DFT results

At the revPBE level, the Ga2PAs(11-20) surface (P3m1, no. 156) (5.9-Å-thick slab) shows a CBM depth below vacuum of 4.31 eV.

As measured, InSe (layered, R3m) has an electron affinity of 4.45 eV (few layers). At the PBE+D4 level, a two-dimensional crystal of gamma-indium monoselenide (R3m, no. 160) (number of layers: 2) shows a CBM depth below vacuum of 4.62 eV.